DFT results

PBEsol gives a neutral Zn vacancy (site 5 of 5) in Zn₅MgS₄Te₂ (P3m1, no. 156) (cell size N_atoms = 36) (remark: doubtful) a total spin moment per cell of 0.262 Bohr magnetons and a maximum local spin moment of 0.045 Bohr magnetons.

PBE+D3(BJ) gives VMo₂WSO₇ (Cm, no. 8) (remark: doubtful) an electronic DOS in a window of about ±0.4 eV centered on the Fermi energy of 0.200 states/eV per atom.

PBEsol predicts that IrNa₄O₄(0 0 1) (I4/m, no. 87) (7.0 Å thin film) has a γ_surf of 0.51 J m-2.

vdW-DF-C09 predicts that VAlSe₂Te₂ (Pm, no. 6) has a magnetic moment of 0.17 μB/atom.

r2SCAN gives a thin (001)-oriented layer of Sn₄Au (about 10 Å thick, with lead in place of the outermost tin) a work function of 3.99 eV.

PBE+D3(BJ) gives a Nb-on-Sn substitution (next to 6 Se) in ordered SnS₀.₅Se₁.₅ (P3m1, no. 156) (1-in-8 replacement) (remark: doubtful: the moment doesn't fit the electron count, so bands are partly filled on this k-mesh) a total spin moment per cell of 0.668 Bohr magnetons and a maximum local spin moment of 0.226 Bohr magnetons.

LDA gives B3 AlP(1 1 0) (3.9 Å thin film) an ionisation energy of 6.20 eV.

MACE-MPA-0 (machine-learned potential) gives NbRuO₄(1 0 0) (Cmmm, no. 65) (13.0 Å thin film) a γ_surf of 0.89 J m-2.

optB88-vdW gives a neutral O vacancy (site 1 of 3) in ZrTi3O8 (C222) (36-atom cell) (remark: doubtful: the moment doesn't fit the electron count, so bands are partly filled on this k-mesh) a total spin moment per cell of 1.332 Bohr magnetons and a maximum local spin moment of 0.151 Bohr magnetons.

r2SCAN gives HgNa₄P₂ (R3̄m, no. 166) a unit-cell edge length a of 4.978 angstrom and a lattice parameter c of 25.55 angstrom. Experiment gives it a = 5.008, c = 25.447 Å (diffraction).

PBEsol gives CSi₂ (P3m1, no. 156) a unit-cell edge length a of 3.170 angstrom and a lattice parameter c of 8.667 angstrom.

optB88-vdW predicts that Ti2CTeSe (Cmcm) has an excess enthalpy over a mechanical mixture of I4/mmm Ti₂CTe₂ and I4/mmm Ti₂CSe₂ of 1.344 meV per atom.

HSE06@PBE predicts that the (100) surface of TlGaSe2 (I4/mcm) (15.6 Å film) has a theoretical E_g (direct) of 0.958 eV.

PBE+D3(BJ) predicts that In₃Se₂S (Cm, no. 8) has an average interlayer distance d of 8.219 angstrom.

PET-OMat-S (machine-learned potential) gives a neutral In antisite on the P site (site 1 of 5) in ordered In₀.₈Ga₀.₂P (Cm, no. 8) (30-atom simulation cell, with respect to the elemental phases) an E_form of 2.59 eV.

PBE predicts that ordered Si₁.₅Ge₀.₅C(1 0 0) (Imm2, no. 44) (8.0 Å thin film) has a conduction band minimum below the vacuum level of 4.86 eV.

PBE gives a thin (001)-oriented layer of W (about 14 Å thick, with tantalum in place of the outermost tungsten) an average nearest-neighbor distance ⟨d_NN⟩ of 2.743 angstrom, a thickness t measured between outermost atomic centres of 12.65 angstrom and a distance from a substituted site to the nearest host atom in the film of 2.731 angstrom.

PW91 predicts that cristobalite-type GeO₂(0 0 1) (P4₁2₁2, no. 92) (5.5 Å thin film) has a conduction band minimum below the vacuum level of 6.22 eV.

PBEsol predicts that a neutral Sb antisite on the Fe site in half-Heusler FeTaSb (cell size N_atoms = 24) (remark: doubtful) has a total spin moment per cell of 0.121 Bohr magnetons and a maximum local spin moment of 0.035 Bohr magnetons.

PW91 gives a neutral P vacancy in pyrite-type PtP₂ (Pa3̄, no. 205) (24-atom simulation cell, Pt-rich chemical potentials) (remark: doubtful: it includes the strain energy of another functional's geometry) an E_form of 2.22 eV.

PBE predicts that a Cl-on-Se substitution in Pd₂Te₂SeS (Pm, no. 6) (1-in-4 replacement) has a unit-cell edge length a of 5.026 angstrom, a unit cell dimension b of 3.896 angstrom, a lattice parameter c of 6.756 angstrom, a mean distance between the dopant and its 3 nearest neighbours of 2.700 angstrom and a volumetric strain based on volume per atom of 0.791 %.

PBE+D3(BJ) predicts that NbOSe (P63mc) has a theoretical band-gap energy of 0.00 eV.

rSCAN predicts that AlB₂P₂Sb(112̄0) (P3m1, no. 156) (7.2 Å thin film) has a conduction band minimum below the vacuum level of 4.61 eV.

PBE+D3(BJ) predicts that In₄TeSe₂S (Pm, no. 6) has an E_form of -0.44 eV atom⁻¹.

PBE predicts that SiO2 (I41/amd) has a volume of 8.8 A^3/atom. When SiO2 (P3221) is measured, the volume is 12.55 Å³/atom (diffraction).

r2SCAN predicts that Zn₂Ag₄Si₂S₇O (P1, no. 1) has a density ρ of 4.434 g/cm^3, an average nearest-neighbor distance ⟨d_NN⟩ of 2.155 angstrom, a unit-cell edge length a of 6.361 angstrom, a unit cell dimension b of 6.401 angstrom, a lattice parameter c of 7.902 angstrom and an average O nearest-neighbor distance of 1.615 angstrom.

TPSS gives α-B(0001) (4.2 Å thin film) a work function of 5.16 eV. Experiment gives B (phase not stated) a work function of 4.45 eV (relatively uncertain, thermionic emission).

TPSS gives fluorite-type CoSi₂ an electronic DOS in a window of about ±0.4 eV centered on the Fermi energy of 0.346 states/eV per atom.

PBE predicts that Ti₂CN(1 1 0) (P4/mmm, no. 123) (4.2 Å thin film) has a work function of 3.22 eV.

PBE predicts that Nb₂CN(101̄0) (P3̄m1, no. 164) (7.8 Å thin film) has an electronic DOS in a window of about ±0.2 eV centered on the Fermi energy of 0.485 states/eV per atom.

PBE predicts that the (100) surface of In2SeS (Pmn21) (6.1 Å film) has a γ_surf of 0.49 J m-2.

optB88-vdW gives Sb substituting for Sn in TiSnS2Te2 (P3m1) (1 in 4) an electronic DOS in a window of about ±0.4 eV centered on the Fermi energy of 0.434 states/eV per atom.